Calculated properties

paraguanajuatite (Bi₂Se₃); HSE06@PBE; calculated energy band gap: 0.5 eV; vs experimental value: band gap = 0.3 eV (298 K)
orthorhombic intermetallic NbWMo (Cmcm, no. 63); PBE; calculated energy band gap: 0.0 eV
orthorhombic In₃PAs₂ (Imm2, no. 44), (010) surface, 6.4 Å thick film; PBEsol; calculated energy band gap: 0.5 eV; vs experimental value: bulk In3PAs2 (alloy, F-43m): band gap = 0.7 eV (0 K, transmission edge and photoluminescence)
NiAs-type CrTe, (10-10) surface, 3.5 Å thick film; LDA; calculated energy band gap: 0.0 eV; vs experimental value: bulk CrTe (B8_1 (NiAs type), P63/mmc): band gap = 0 eV (metallic, no gap)
orthorhombic TiWMoReS₈ (Pmm2, no. 25); revPBE; calculated energy band gap: 0.0 eV
monoclinic HfO2 (P21/c), (010) surface, 10.4 Å film; HSE06@PBE; calculated energy band gap: 3.3 eV; vs experimental value: bulk HfO2 (P21/c): band gap = 5.9 eV
chalcopyrite LiInTe₂ (I-42d, no. 122), (110) surface, 6.9 Å thick film; PBEsol; calculated energy band gap: 1.6 eV; vs experimental value: bulk LiInTe2 (chalcopyrite, I-42d): band gap = 1.46 eV
chalcopyrite MgSnP₂, (110) surface, 6.3 Å thick film; HSE06@PBE; calculated energy band gap: 1.3 eV